Formula	Space group	System	Functional	Remark	Volume [A^3/atom]	expt.
CdZnS2	P3m1	-	GGA-PBE	-	23.3	-
KCrAs2O7	C2	-	GGA-PBEsol	-	17.7	-
MgCdW2O6	Pmn21	-	PET-OMAD-S (machine-learned potential)	-	10.8	-
A-type yttrium oxide	-	+1% biaxial strain parallel to (0001)	PET-OMat-S (machine-learned potential)	-	13.9	unstrained Y2O3 (Ia-3): volume 15.07 Å³/atom (298 K, diffraction)
La2MnAlO6	P4/mmm	-	GGA-PBE	-	11.6	-
HfZr2GeO8	P-4m2	-	SevenNet-0 (machine-learned potential)	-	11.3	-
CuAu-ordered AlGaAs2	P-4m2	+1.5% biaxial strain in the (110) plane	r²SCAN	-	23.2	-
CdHgZnSe3	P3m1	-	GGA-PBE	-	28.0	-
BaSn5	P6/mmm	-	GGA-PBEsol	-	29.0	-
normal spinel manganese gallate	-	+3% uniaxial strain parallel to [110]	GGA-PBEsol	-	10.8	-
TiGeSi	P2	under 12 GPa pressure	GGA-PBE	-	14.0	-
α-GaPO4	P3121	+1.5% biaxial strain in the (0001) plane	SevenNet-0+D3(BJ) (machine-learned potential)	-	13.2	unstrained GaPO4 (P3121): volume 12.74 Å³/atom (293 K, diffraction)
BiFeO3	C2/m	-	PET-OMat-S (machine-learned potential)	not the ground state	12.7	BiFeO3 (R3c): volume 12.46 Å³/atom (298 K, diffraction)
SrMgF4	P4/mmm	-	GGA-PBEsol	-	13.1	SrMgF4 (P21): volume 13.20 Å³/atom (150 K, diffraction)
Ge5C7	Cm	-0.75% biaxial strain parallel to (010)	GGA-PBEsol	-	12.1	-
baddeleyite-type hafnium oxide	-	-	SevenNet-0 (machine-learned potential)	-	11.6	volume 11.53 Å³/atom (diffraction)